Calculated properties

r²SCAN+rVV10 gives WOBr3 [C2/m] a volume per atom of 26 Å³/atom.
r²SCAN predicts that NaMnCdGe2 [P21/m] has a magnetic moment per atom of 0.0 μ_B/atom.
r²SCAN predicts that ScRhH3 [Imma] has a volume per atom of 9 Å³/atom.
r²SCAN predicts that Zr3ReIn [I4mm] has a volume per atom of 21 Å³/atom.
GGA-PBEsol gives LuCo3B2 [P6/mmm] a formation enthalpy of -0.6 eV atom⁻¹.
PBEsol, quasi-harmonic to first order predicts that BeB2 [Cmcm] has an αL (directional mean, 300 K, PBEsol) of 5.2 ppm/°C, a PBEsol mean coefficient of linear thermal expansion (CLTE) between 300 and 1000 K of 8.4 ppm/°C and a Grüneisen γ (PBEsol, 300 K) of 0.89.
r²SCAN gives NaLaGeS4 [P21/m] a volumetric mass density of 3.50 g cm⁻³ and a cohesive energy (E_coh) of 4.37 eV atom⁻¹.
HSE06 with spin-orbit coupling gives Ag3BiI6 [P312] a HSE06 single-axis weight of the spin polarisation at the bottom of the conduction band of 43 %, a HSE06 spin splitting at the conduction band minimum of 10 meV, an Eg (HSE06+SOC) of 1.87 eV, a fraction of the valence-band-edge spin texture along a single axis (HSE06) of 100 %, a HSE06 spin-splitting energy ΔE at the VBM of 4 meV and a HSE06 k-linear spin-splitting coefficient at the CBM of 0.20 eV Å.
r²SCAN gives Th(SO4)2 [P4/nnc] a volume per atom of 15 Å³/atom.
GGA-PBEsol predicts that Li6Cu4P5 [I-4] has a formation enthalpy of -0.4 eV atom⁻¹.
phonons alone in r²SCAN, at 300 K gives Rh3PbSn2 [P-62m] an electron MFP at 300 K from r²SCAN of 19.9 nm.
r²SCAN predicts that GaAlCl4 [P4/n] has a high-frequency dielectric constant ε∞ (r2SCAN) of 3.04.
r²SCAN gives TaOCl3 [P42/mnm] an ε(0) of 28.
In experiments on KClO3 (P21/m), the band gap is 8.0 eV (reflection and photoemission yield spectra). HSE predicts that monoclinic KClO3 [P21/m] has a theoretical band gap Eg of 7.3 eV.
r²SCAN predicts that C54-TiSi2 has a r2SCAN resistivity of a square wire of width 8 nm at 300 K of 22.4 μΩ-cm.
r²SCAN+rVV10 with independent particles and HSE06's gap, where absorption reaches 1 per μm predicts that SnF3 [R-3] (remark: by direct transitions alone, 0.27 eV above the indirect gap) has a photon energy at α = 1 × 10⁴ cm⁻¹ of 4.71 eV.
HSE predicts that Na2TlSb [Fm-3m] has a theoretical Eg (direct) of 0.84 eV, a volumetric mass density of 5.72 g cm⁻³ and a formation energy ΔEcp relative to the most competing phases of 10 meV atom⁻¹.
r²SCAN+rVV10 gives RaMg2Sb2 [P-3m1] a volumetric mass density of 5.15 g cm⁻³ and a cohesive energy (E_coh) of 3.08 eV atom⁻¹.
r²SCAN predicts that TmPt2Si2 [I4/mmm] (remark: 4f moments left out) has a magnetic moment per atom of 0.0 μ_B/atom.
Experimentally, Cd0.25Zn0.75S (alloy, P63mc) has a band gap of 3.2 eV (film, optical absorption). derived from HSE06 and from r²SCAN's bands fitted to HSE06's (with spin-orbit coupling) gives CdZn3S4 [P-43m] a theoretical Eg^SOC of 2.92 eV.
In the lab, LiVO3 (C2/c) shows a band gap of 3.1 eV (powder, 295 K, diffuse reflectance). QSGW predicts that LiVO3 [R3c] has a theoretical band gap Eg of 4.8 eV.
a learned potential, quasi-harmonic to first order, on a structure that the potential relaxed and DFT didn't gives NdGdO3 [P3m1] an average linear thermal expansion coefficient at 300 K (machine-learning potential) of 11.0 ppm/°C, a mean αL (ML potential, 300–1000 K) of 12.1 ppm/°C, an average Grüneisen parameter at 300 K from a machine-learning potential of 1.81, a thermal pressure coefficient at 300 K from a machine-learning potential of 4.33 MPa/K, an a-axis CTE at 300 K (MLIP) of 9.0 ppm/°C and a b-axis CTE at 300 K (ML potential) of 9.0 ppm/°C.
r²SCAN predicts that NaHgP [P63mc] has a magnetic moment per atom of 0.0 μ_B/atom.
r²SCAN+rVV10 predicts that LiSb2As [P4/mmm] has a photon-energy span of the optically clear window above the lowest-lying plasmon mode of 0.00 eV, a width of the photon-energy range with indefinite permittivity of 0.00 eV, a chroma of 1, a L* value of 95, a CIE a* of -1 and a color coordinate b* of 0.00.
PBEsol, Reuss's bound at 300 K predicts that B2 TbTl has a Reuss-averaged bulk modulus at 300 K (PBEsol) of 59.5 GPa.
r²SCAN+rVV10 gives K2NaAlAs2 [Ibam] a theoretical Eg (direct) of 1.92 eV.
r²SCAN predicts that CuBe2InTe4 [I-42m] has a formation enthalpy of -0.4 eV atom⁻¹.
r²SCAN predicts that Cs4LuSc3O8 [P1] has a volumetric mass density of 4.68 g cm⁻³, a formation energy ΔEcp relative to the most competing phases of 6 meV atom⁻¹ and a cohesive energy (E_coh) of 5.52 eV atom⁻¹.
r²SCAN predicts that CsF [P63/mmc] has a magnetic moment per atom of 0.0 μ_B/atom.
at 0 K, r²SCAN gives LiNbO3-type ZnSnO3 [R3c] a largest linear electro-optic coefficient at constant strain of 2.23 pm/V, a constant-strain EO figure of merit n³r in the most favorable direction of 20.3 pm/V and a largest clamped electro-optic figure of merit n³r/ε with ε along the field of 1.05 pm/V.
PBEsol, at 300 K with vibrations predicts that NaLa3S4 [Pm-3m] has an atomic volume at 300 K with phonon contributions (PBEsol) of 24.45 Å³/atom.
evGW0 from r²SCAN gives Zn2PCl [Pna21] a minimum vertical QP gap in eigenvalue-only self-consistent GW with fixed W (evGW0) of 3.64 eV.